At the TPSS level, ZrMn4Al8 [#139] (remark: doubtful: it includes the strain energy of another functional's geometry) shows an energy of formation of -0.35 eV/atom. According to DFT-PBE, a neutral H vacancy in H4FeO2Cl2 [C2/m] (36-atom cell, from the pure elements) has a defect formation energy of 0.73 eV. According to DFT-PBE, the (100) surface of CoNiAl2 [I4/mmm] (8.1 Å film) has a mean distance to the nearest neighbour of 2.443 Å, a distance between the film's outermost nuclei of 6.343 Å and a shortest distance between two atoms of 2.396 Å. At the DFT-PBEsol level, ordered AlSb0.5As0.25P0.25 [#111] shows a hole mass (harmonic mean over directions) of 0.210 m_e, a shear modulus (Hill average) of 34.79 GPa, a Young's modulus (Hill average) of 88.48 GPa, a highest zone-centre vibration of the computed cell of 371.4 cm⁻¹ and an energy of mixing from Al4As3P and Al4Sb3P in the P-43m structure of 18.78 meV/atom. At the PBE+D3(BJ) level, a two-dimensional structure of HfSn2S6 [#148] (1 layer) shows an electron affinity of 5.78 eV. According to PBE+D3(BJ), ordered In0.4Ga0.6P [#44] has a mean electron mass of 0.07 m_e. According to DFT-PBE, the (111) surface of NiAs2 [Fm-3m] (10.2 Å film) has a work function of 4.75 eV. At the DFT-PBEsol level, InAl2P3 [#119] shows a highest zone-centre vibration of the computed cell of 428.1 cm⁻¹. According to DFT-PBE, the (110) Cr surface [#229] (22.1 Å film) (remark: doubtful) has a mean distance to the nearest neighbour of 2.440 Å, a distance between the film's outermost nuclei of 19.99 Å and a shortest distance between two atoms of 2.394 Å. At the DFT-PBE level, the (100) RhCuAl4 surface [#97] (8.9 Å film) (remark: doubtful: it includes the strain energy of another functional's geometry) shows a surface energy of 1.51 J/m2. According to PBE0, the (100) ordered Al0.5Ga0.5N surface [#115] (7.9 Å film) has an ionization energy of 6.62 eV. At the DFT-PBEsol level, a (100)-oriented film of Mn2As (about 7 Å thick) shows a work function of 4.14 eV. According to DFT-PBE, the (001) facet of baddeleyite (ZrO2) (5.3 Å film) (remark: doubtful: the cells may differ in a second way, such as a distortion that only some of them made, so their differences needn't come from the stated change) has a surface energy of 1.04 J/m2. In experiments on ZrO2 (monoclinic, P21/c), the mean surface energy is 2.9 J/m² (surface enthalpy, hydrated surface, averaged over facets, calorimetry on nanoparticles). At the optB88-vdW level, the (100) ε-HfH2 surface (5.2 Å film) shows a surface energy of 2.14 J/m2. According to PET-OMat-S (machine-learned potential), a neutral vacancy on the Ge sublattice (VGe) in GeSi2C3 [#156] (24-atom cell, from the pure elements) has a defect formation energy of 6.05 eV. At the PET-MAD-S 1.6 (machine-learned potential) level, Ta5VC6 [C2/m] shows an energy of formation of -0.71 eV/atom. At the PBE+D3(BJ) level, Te substituting for Sb (site 6 of 7) in In5Ga2Sb7 [R3m] (14.3% Te) (remark: doubtful) shows a density of states within about 0.4 eV of the Fermi level of 0.209 states/eV per atom. At the rVV10 level, a two-dimensional structure of ordered Hf0.5Ti0.5Se2 [#12] (2 layers) shows a density of states within about 0.2 eV of the Fermi level of 0.199 states/eV per atom. According to PET-OMat-S (machine-learned potential), CuIr [P4/mmm] has an energy of mixing from Ir and Cu in the Fm-3m structure of 268.1 meV/atom. At the DFT-PBE level, a Co-on-Ru substitution (CoRu) in anduoite (RuAs2) (1 in 8) shows a largest spin moment on one atom of 0.669 μB. According to DFT-PBEsol, a Sb-on-Se substitution (SbSe) in a sheet of ordered InSe0.5S0.5 (under -1.2% of biaxial strain in its plane, 11.1% Sb) (remark: doubtful) has a theoretical widest gap near the Fermi level of 1.178 eV. According to DFT-PBE, brizziite (NaSbO3) (remark: doubtful: it includes the strain energy of another functional's geometry) has an energy of formation of -1.45 eV/atom. At the DFT-PBEsol level, the (11-20) surface of hexagonal FeTe [P63/mmc] (6.0 Å film) shows a density of states within about 0.4 eV of the Fermi level of 1.127 states/eV per atom, a spin polarisation near the Fermi level of -42.64 % and a largest spin moment on one atom of 1.878 μB. At the PET-OMat-S+D3(BJ) (machine-learned potential) level, a neutral vacancy on the Se sublattice (VSe) (site 5 of 6) in ordered W0.25Mo0.75S0.5Se1.5 [#8] (24-atom cell, from the pure elements) shows a defect formation energy of 3.23 eV. According to DFT-PBE, a Pb-on-Ga substitution (PbGa) in Co3GaSnS2 [#166] (1 in 4) (remark: doubtful: it includes the strain energy of another functional's geometry) has a substitution energy of 0.82 eV. At the DFT-PBE level, the (010) Ta3CN2 surface [#38] (18.4 Å film) shows a surface energy of 3.04 J/m2. At the DFT-r2SCAN level, the (110) CsCl-type ZrRu surface (13.7 Å film) shows a work function of 4.16 eV. According to DFT-PBE, the (101) RbFe2As2 surface [#139] (3.6 Å film) has a work function of 3.94 eV. At the revTPSS level, the (010) YTaO4 surface [#14] (4.9 Å film) shows a theoretical smallest direct gap of 4.540 eV. In the lab, bulk YTaO4 (C2/c) shows a band gap of 5.0 eV (transmittance). According to MACE-MPA-0 (machine-learned potential), ordered Sn0.2Ge0.8 [#12] has a volume of 25.5 Å³/atom. According to DFT-PBEsol, spinel CdAl2O4 [Fd-3m] has a theoretical band gap of 2.72 eV. At the PBE+D3 level, Li4ZnCdCl8 [F-43m] shows a mean electron mass of 0.41 m_e.